{"compound": "ReSTe", "space_group": "F-43m", "method": "WC", "remark": "doubtful: the gap is so narrow that the bands may be crossed or inverted", "calculated band gap Eg [eV]": 0.1}
{"compound": "Zn2SSe", "space_group": "Pmc21", "system": "(010) facet, 13.4 Å film", "method": "PBE+D3(BJ)", "calculated band gap Eg [eV]": 1.8}
{"compound": "MoN", "system": "(11-20) film, about 9 Å thick, with W for the outermost Mo", "method": "HSE06 hybrid DFT", "calculated band gap Eg [eV]": 0.0}
{"compound": "MgCdTe2 (magnesium cadmium telluride)", "space_group": "R3m", "system": "(11-20) facet, 9.3 Å film", "method": "DFT-LDA", "calculated band gap Eg [eV]": 1.7}
{"compound": "Sn2SeS3", "system": "sheet", "method": "HSE06 hybrid DFT", "calculated band gap Eg [eV]": 2.0}
{"compound": "ZrO2 (zirconium oxide)", "system": "slab cut parallel to the (100) plane, about 8 Å thick, with S for the outermost O", "method": "HSE06@PBE", "calculated band gap Eg [eV]": 2.5}
{"compound": "W2Mo intermetallic", "space_group": "C2/m", "method": "DFT-LDA", "calculated band gap Eg [eV]": 0.0}
{"compound": "Pt6GeGa2", "space_group": "P-6", "method": "SCAN", "calculated band gap Eg [eV]": 0.0}
{"compound": "Co2NiAl intermetallic", "space_group": "I4/mmm", "system": "(100) facet, 7.0 Å film", "method": "DFT-LDA", "calculated band gap Eg [eV]": 0.0}
{"compound": "Mg2SiGeO6", "space_group": "Cm", "method": "GGA-PBE", "calculated band gap Eg [eV]": 3.2}
{"compound": "hexagonal Na3P", "system": "(0001) facet, 4.4 Å film", "method": "HSE06@PBE", "remark": "doubtful: the k-mesh, or the interpolation on it, may be too coarse", "calculated band gap Eg [eV]": 1.0}
{"compound": "monoclinic HfO2", "space_group": "P21/c", "method": "HSE03", "calculated band gap Eg [eV]": 5.3, "expt.": "band gap 5.7 eV (monoclinic)"}
{"compound": "MgZn2O3", "space_group": "Cmc21", "method": "HSE06@PBE", "calculated band gap Eg [eV]": 3.2, "expt.": "MgZn2O3 (alloy, P63mc): band gap 3.99 eV (film, optical transmission)"}
{"compound": "TiTaS2Te2", "space_group": "C2/m", "system": "sheet, 2 layers", "method": "PBE+D3(BJ)", "calculated band gap Eg [eV]": 0.0}
{"compound": "Ti2N2O", "space_group": "Cmc21", "system": "(110) facet, 20.5 Å film", "method": "GGA-PBEsol", "calculated band gap Eg [eV]": 2.1}
{"compound": "HfTiO4 (hafnium titanium oxide)", "space_group": "I-4m2", "system": "(100) facet, 5.8 Å film", "method": "HSEsol", "calculated band gap Eg [eV]": 4.2, "expt.": "HfTiO4 (orthorhombic, Pbcn): optical gap 3.42 eV (nanostructure, nanocrystalline sputtered film, allowed indirect transition, optical transmission)"}